DFT results

| formula | symmetry | system | method | result | experiment |
|---|---|---|---|---|---|
| tetragonal Pt2Si | - | -0.5% (001) biaxial strain | DFT (PBEsol) | a 3.910 Å; unit cell dimension c 5.978 Å; mass density 15.20 g cm⁻³; average nearest-neighbor distance 2.461 Å; shortest Si–neighbor distance in the first coordination shell 2.461 Å; longest Si–X distance (X = first-shell neighbor) 2.461 Å | unstrained Pt2Si (I4/mmm): density 16.268 g/cm³ (X-ray); unstrained Pt2Si (tetragonal, I4/mmm): a = 3.93, c = 5.91 Å |
| NiCu2Al | P2/m | - | DFT (PBEsol) | a 4.157 Å; unit-cell edge length b 2.706 Å; unit cell dimension c 4.288 Å; mass density 7.564 g cm⁻³; average nearest-neighbor distance 2.480 Å; conventional unit cell angle β 104.5 ° | - |
| GaAlSb2 | R3m | - | DFT (PBEsol) | a 4.344 Å; unit cell dimension c 21.28 Å; mass density 4.873 g cm⁻³; average nearest-neighbor distance 2.655 Å | - |
| NaInSe2 | R-3m | -3.6% (0001) biaxial strain | DFT (PBEsol) | a 3.826 Å; unit cell dimension c 21.40 Å; mass density 5.430 g cm⁻³; average nearest-neighbor distance 2.782 Å; shortest Na–neighbor distance in the first coordination shell 2.965 Å; longest Na–X distance (X = first-shell neighbor) 2.965 Å | unstrained NaInSe2 (R-3m): a = 3.972, c = 20.89 Å (powder, X-ray diffraction) |
| bcc W | - | - | DFT (PBEsol) | a 3.153 Å; mass density 19.48 g cm⁻³; average nearest-neighbor distance 2.731 Å; shortest W–neighbor distance in the first coordination shell 2.731 Å; longest W–X distance (X = first-shell neighbor) 2.731 Å | a = 3.165 Å (bcc, 298 K, average of several determinations, X-ray diffraction), density 19.3 g/cm³ (bulk) |
| wurtzite ZnS | P6_3mc | -1% (11-20) biaxial strain | DFT (PBEsol) | a 3.759 Å; unit cell dimension c 6.140 Å; mass density 4.268 g cm⁻³; average nearest-neighbor distance 2.306 Å; shortest Zn–neighbor distance in the first coordination shell 2.306 Å; longest Zn–X distance (X = first-shell neighbor) 2.312 Å | unstrained ZnS (wurtzite 2H, P63mc): density 4.09 g/cm³ (X-ray density); unstrained ZnS (wurtzite, P63mc): a = 3.81, c = 6.26 Å |
| Ti2InC MAX phase | - | at 2.5 gigapascals | DFT (PBEsol) | a 3.091 Å; unit cell dimension c 13.94 Å; mass density 6.409 g cm⁻³; average nearest-neighbor distance 2.318 Å; shortest In–neighbor distance in the first coordination shell 2.975 Å; longest In–X distance (X = first-shell neighbor) 3.091 Å | Ti2InC (MAX phase, P63/mmc) at ambient pressure: a = 3.13, c = 14.06 Å; Ti2InC (P63/mmc) at ambient pressure: density 6.19 g/cm³ (X-ray diffraction) |
| antiperovskite MgCNi3 | - | - | DFT (PBEsol) | a 3.772 Å; mass density 6.571 g cm⁻³; average nearest-neighbor distance 2.042 Å | a = 3.812 Å (cubic anti-perovskite) |
| Ti2Ga | P6_3/mmc | - | DFT (PBEsol) | a 4.475 Å; unit cell dimension c 5.387 Å; mass density 5.883 g cm⁻³; average nearest-neighbor distance 2.620 Å; shortest Ti–neighbor distance in the first coordination shell 2.584 Å; longest Ti–X distance (X = first-shell neighbor) 2.913 Å | a = 4.51, c = 5.5 Å (Ni2In type, approximate composition, X-ray diffraction) |
| D022 VAl3 | I4/mmm | - | DFT (r2SCAN) | a 3.744 Å; unit cell dimension c 8.240 Å; mass density 3.792 g cm⁻³; average nearest-neighbor distance 2.647 Å; shortest Al–neighbor distance in the first coordination shell 2.647 Å; longest Al–X distance (X = first-shell neighbor) 2.784 Å | a = 3.78, c = 8.33 Å (D0_22) |
| SiSn | P-6m2 | -0.8% (0001) biaxial strain | DFT (r2SCAN) | a 4.198 Å; unit cell dimension c 7.013 Å; mass density 4.555 g cm⁻³; average nearest-neighbor distance 2.477 Å; shortest Si–neighbor distance in the first coordination shell 2.366 Å; longest Si–X distance (X = first-shell neighbor) 2.588 Å | - |
| InAlPAs | P3m1 | +2.4% (0001) biaxial strain | DFT (PBEsol) | a 4.176 Å; unit cell dimension c 6.616 Å; mass density 4.116 g cm⁻³; average nearest-neighbor distance 2.457 Å; shortest As–neighbor distance in the first coordination shell 2.524 Å; longest As–X distance (X = first-shell neighbor) 2.643 Å | - |
| rock-salt RbBr | Fm-3m | - | DFT (PBEsol) | a 6.848 Å; mass density 3.421 g cm⁻³; average nearest-neighbor distance 3.424 Å | a = 6.88 Å (rock salt), density 3.35 g/cm³ (cubic, 298 K) |
| ScNi | Pm-3m | - | DFT (PBEsol) | a 3.123 Å; mass density 5.649 g cm⁻³; average nearest-neighbor distance 2.705 Å; Ni–neighbour distance averaged over the 8 closest atoms 2.705 Å | a = 3.171 Å (diffraction) |
| CaB2SnO6 | R-3 | - | DFT (PBEsol) | a 4.877 Å; unit cell dimension c 16.06 Å; mass density 4.163 g cm⁻³; average nearest-neighbor distance 1.549 Å | a = 4.853 Å (nordenskiöldine), density 4.2 g/cm³ (nordenskioldine, dolomite type, measured specific gravity) |
| zinc-blende BAs | - | - | DFT (PBEsol) | a 4.774 Å; mass density 5.232 g cm⁻³; average nearest-neighbor distance 2.067 Å; shortest B–neighbor distance in the first coordination shell 2.067 Å; longest B–X distance (X = first-shell neighbor) 2.067 Å | a = 4.777 Å, density 5.22 g/cm³ (zincblende, 300 K) |
| cubic GaAs | - | at 1 gigapascals | DFT (PBEsol) | a 5.664 Å; mass density 5.287 g cm⁻³; average nearest-neighbor distance 2.453 Å; shortest Ga–neighbor distance in the first coordination shell 2.453 Å; longest Ga–X distance (X = first-shell neighbor) 2.453 Å; ΔV/V_0 -1.337 % | GaAs (F-43m) at ambient pressure: density 5.32 g/cm³ (semi-insulating); GaAs (zincblende, F-43m) at ambient pressure: a = 5.653 Å (table headed low temperature) |
| sederholmite (NiSe) | - | - | DFT (PBEsol) | a 3.650 Å; unit cell dimension c 5.101 Å; mass density 7.767 g cm⁻³; average nearest-neighbor distance 2.463 Å | a = 3.67, c = 5.34 Å (NiAs type (β), X-ray powder diffraction), density 7.2 g/cm³ (hexagonal, 298 K) |
| AlBNAs | R3m | - | DFT (PBEsol) | a 3.245 Å; unit cell dimension c 16.24 Å; mass density 4.261 g cm⁻³; average nearest-neighbor distance 1.790 Å; shortest Al–neighbor distance in the first coordination shell 1.951 Å; longest Al–X distance (X = first-shell neighbor) 1.951 Å | - |
| hcp Sc | - | -1.5% uniaxial deformation along [0001] | DFT (PBEsol) | a 3.287 Å; unit cell dimension c 5.006 Å; mass density 3.188 g cm⁻³; average nearest-neighbor distance 3.141 Å; shortest Sc–neighbor distance in the first coordination shell 3.141 Å; longest Sc–X distance (X = first-shell neighbor) 3.287 Å | unstrained Sc (hcp, P63/mmc): a = 3.308, c = 5.267 Å (298 K); unstrained Sc (α, P63/mmc): density 2.99 g/cm³ (293 K) |
| AlB2-type ScB2 | - | - | DFT (PBEsol) | a 3.128 Å; unit cell dimension c 3.489 Å; mass density 3.739 g cm⁻³; average nearest-neighbor distance 2.041 Å; Sc–neighbour distance averaged over the 12 closest atoms 2.511 Å | a = 3.146, c = 3.517 Å (AlB2 type), density 3.67 g/cm³ (hexagonal, theoretical density) |
| double perovskite Ba2MgWO6 | Fm-3m | at 10 gigapascals | DFT (PBEsol) | a 7.919 Å; mass density 7.741 g cm⁻³; average nearest-neighbor distance 2.106 Å; shortest Ba–neighbor distance in the first coordination shell 2.801 Å; longest Ba–X distance (X = first-shell neighbor) 2.801 Å; ΔV/V_0 -6.133 % | Ba2MgWO6 (Fm-3m) at ambient pressure: a = 8.098 Å |
| B2 IrAl | Pm-3m | at 4 gigapascals | DFT (PBEsol) | a 2.974 Å; mass density 13.84 g cm⁻³; average nearest-neighbor distance 2.575 Å; shortest Al–neighbor distance in the first coordination shell 2.575 Å; longest Al–X distance (X = first-shell neighbor) 2.575 Å; ΔV/V_0 -1.554 % | IrAl (Pm-3m) at ambient pressure: a = 2.988 Å (polycrystal, X-ray diffraction); IrAl (Pm-3m) at ambient pressure: density 13.709 g/cm³ (X-ray) |
| chalcopyrite AgInS2 | - | - | DFT (PBEsol) | a 5.801 Å; unit cell dimension c 11.34 Å; mass density 4.993 g cm⁻³; average nearest-neighbor distance 2.486 Å | a = 5.828, c = 11.19 Å (chalcopyrite, L.T., 298 K), density 5 g/cm³ (chalcopyrite, low-temperature form) |
| zinc-blende InSb | F-43m | at 8 GPa | DFT (PBEsol) | a 6.233 Å; mass density 6.489 g cm⁻³; average nearest-neighbor distance 2.699 Å; shortest Sb–neighbor distance in the first coordination shell 2.699 Å; longest Sb–X distance (X = first-shell neighbor) 2.699 Å; ΔV/V_0 -12.70 % | InSb (F-43m) at ambient pressure: density 5.76 g/cm³ (solid at its melting point); InSb (cubic, F-43m) at ambient pressure: a = 6.479 Å |
| AuIn2 | Fm-3m | - | DFT (PBEsol) | a 6.544 Å; mass density 10.11 g cm⁻³; average nearest-neighbor distance 2.834 Å; shortest Au–neighbor distance in the first coordination shell 2.834 Å; longest Au–X distance (X = first-shell neighbor) 2.834 Å | a = 6.515 Å (fluorite type), density 10.3 g/cm³ |
| NaYS2 | R-3m | at 1 gigapascals | DFT (PBEsol) | a 3.915 Å; unit cell dimension c 19.55 Å; mass density 3.379 g cm⁻³; average nearest-neighbor distance 2.750 Å; shortest Y–neighbor distance in the first coordination shell 2.712 Å; longest Y–X distance (X = first-shell neighbor) 2.712 Å | NaYS2 (α-NaFeO2 type, R-3m) at ambient pressure: a = 3.968, c = 19.89 Å (X-ray diffraction) |
| Cu2Al3 | P-3m1 | -1% (0001) biaxial strain | DFT (PBEsol) | a 4.057 Å; unit cell dimension c 5.005 Å; mass density 4.843 g cm⁻³; average nearest-neighbor distance 2.456 Å; shortest Al–neighbor distance in the first coordination shell 2.452 Å; longest Al–X distance (X = first-shell neighbor) 2.928 Å | unstrained Cu2Al3 (P-3m1): a = 4.106, c = 5.094 Å (powder) |
| SrHgO2 | R-3m | -0.75% (0001) biaxial strain | DFT (r2SCAN) | a 3.811 Å; unit cell dimension c 19.25 Å; mass density 6.586 g cm⁻³; average nearest-neighbor distance 2.117 Å; shortest Sr–neighbor distance in the first coordination shell 2.519 Å; longest Sr–X distance (X = first-shell neighbor) 2.519 Å | - |
| W7Mo | P-4m2 | - | DFT (PBEsol) | a 5.034 Å; unit cell dimension c 5.016 Å; mass density 18.07 g cm⁻³; average nearest-neighbor distance 2.586 Å | - |
| LuRu | Pm-3m | - | DFT (PBEsol) | a 3.290 Å; mass density 12.88 g cm⁻³; average nearest-neighbor distance 2.849 Å | a = 3.329 Å (diffraction) |
| SrPd2As2 | Fmmm | - | DFT (PBEsol) | a 6.135 Å; unit-cell edge length b 6.181 Å; unit cell dimension c 10.25 Å; mass density 7.696 g cm⁻³; average nearest-neighbor distance 2.688 Å; Sr–neighbour distance averaged over the 16 closest atoms 3.347 Å | - |